| Crystal | Space group | Case | experimental value | Functional | Result |
|---|---|---|---|---|---|
| chalcopyrite MgSiN2 | I-42d | - | MgSiN2 (Pna21): Poisson's ratio 0.237 (ceramic), longitudinal speed of sound 10.33 km/s (polycrystal), transverse speed of sound 5.99 km/s (polycrystal) | LDA | C13 156.7 GPa; C33 186.0 GPa; C44 171.9 GPa; Voigt-Reuss-Hill Poisson ratio ν_VRH 0.272; vL (polycrystal) 9.793 km s⁻¹; isotropic aggregate VS 5.478 km s⁻¹ |
| NbZrC₂ | P4/mmm, no. 123 | - | - | PBEsol | C13 108.7 GPa; C33 627.4 GPa; C44 174.9 GPa; Voigt-Reuss-Hill Poisson ratio ν_VRH 0.208; vL (polycrystal) 8.617 km s⁻¹; isotropic aggregate VS 5.234 km s⁻¹ |
| sulphur | P3₁21, no. 152 | - | - | PBEsol | C13 6.95 GPa; C33 120.3 GPa; C44 7.25 GPa |
| ZnNi | P4/mmm, no. 123 | on the lattice of PdZn | - | PBEsol | C13 52.29 GPa; C33 83.67 GPa; C44 58.40 GPa; maximum local spin moment 0.000 μB; Voigt-Reuss-Hill Poisson ratio ν_VRH 0.248; vL (polycrystal) 3.892 km s⁻¹ |
| ordered Mg₀.₅Zn₀.₅Se | P3m1, no. 156 | - | - | LDA | C13 37.98 GPa; C33 104.4 GPa; C44 16.02 GPa |
| hcp elemental silver | P6₃/mmc, no. 194 | - | Ag (Fm-3m): Poisson's ratio 0.38 (bulk), longitudinal speed of sound 3600 m/s, or 3.6 km/s (typical value), transverse speed of sound 1.61 km/s (isotropic) | PBE | C13 62.70 GPa; C33 156.5 GPa; C44 25.88 GPa; Voigt-Reuss-Hill Poisson ratio ν_VRH 0.356; vL (polycrystal) 3.620 km s⁻¹; isotropic aggregate VS 1.714 km s⁻¹ |
| ZnNiGe₂ | P3̄m1, no. 164 | - | - | PBEsol | C13 54.12 GPa; C33 196.5 GPa; C44 43.13 GPa; Voigt-Reuss-Hill Poisson ratio ν_VRH 0.322; vL (polycrystal) 4.631 km s⁻¹; isotropic aggregate VS 2.375 km s⁻¹ |
| anti-NiAs-type niobium mononitride | - | - | - | LDA | C13 191.7 GPa; C33 680.6 GPa; C44 222.7 GPa |
| NbVLi₂O₆ | R3̄, no. 148 | - | - | PBE | C13 86.51 GPa; C33 276.8 GPa; C44 103.5 GPa; Voigt-Reuss-Hill Poisson ratio ν_VRH 0.218; vL (polycrystal) 8.124 km s⁻¹; isotropic aggregate VS 4.881 km s⁻¹ |
| HgCl | I4/mmm | - | C13 15.6 GPa (calomel, single crystal, 293 K), C33 80.4 GPa (calomel, single crystal, 293 K), C44 8.46 GPa (calomel, single crystal, 293 K), Poisson's ratio 0.352 (tetragonal, 298 K, Hill average of single-crystal constants, pulse ultrasonic elastic constants) | rev-vdW-DF2 | C13 16.26 GPa; C33 76.33 GPa; C44 8.28 GPa; Voigt-Reuss-Hill Poisson ratio ν_VRH 0.343 |
| bct Sn | I4/mmm | - | Sn (I41/amd): longitudinal speed of sound 3380 m/s, or 3.38 km/s (293 K), transverse speed of sound 1.67 km/s (298 K); Sn (beta (white tin), I41/amd): Poisson's ratio 0.33 | LDA | C13 56.18 GPa; C33 81.07 GPa; C44 13.83 GPa; Voigt-Reuss-Hill Poisson ratio ν_VRH 0.394; vL (polycrystal) 3.174 km s⁻¹; isotropic aggregate VS 1.329 km s⁻¹ |
| hexagonal niobium diboride | - | - | - | r2SCAN | C13 195.4 GPa; C33 432.3 GPa; C44 211.8 GPa; Voigt-Reuss-Hill Poisson ratio ν_VRH 0.222; vL (polycrystal) 9.130 km s⁻¹; isotropic aggregate VS 5.461 km s⁻¹ |
| BiSbSTe₂ | R3m, no. 160 | - | - | PBE+D3(BJ) | C13 27.24 GPa; C33 48.79 GPa; C44 34.20 GPa; Voigt-Reuss-Hill Poisson ratio ν_VRH 0.252 |
| Mg₆Se₅Te | P3m1, no. 156 | - | - | PBE | C13 29.72 GPa; C33 65.44 GPa; C44 13.54 GPa; Voigt-Reuss-Hill Poisson ratio ν_VRH 0.343; vL (polycrystal) 4.354 km s⁻¹; isotropic aggregate VS 2.131 km s⁻¹ |
| ordered Mg₀.₂₅Cd₀.₅Zn₀.₂₅S | R3m, no. 160 | - | - | PBEsol | C13 44.08 GPa; C33 107.7 GPa; C44 16.73 GPa; Voigt-Reuss-Hill Poisson ratio ν_VRH 0.357; vL (polycrystal) 4.718 km s⁻¹; isotropic aggregate VS 2.222 km s⁻¹ |
| ordered PbZr₀.₅Ti₀.₅O₃ | P4/mmm, no. 123 | started as P4/mmm | - | PBE | C13 101.1 GPa; C33 280.9 GPa; C44 77.01 GPa; Voigt-Reuss-Hill Poisson ratio ν_VRH 0.282; vL (polycrystal) 5.876 km s⁻¹; isotropic aggregate VS 3.236 km s⁻¹ |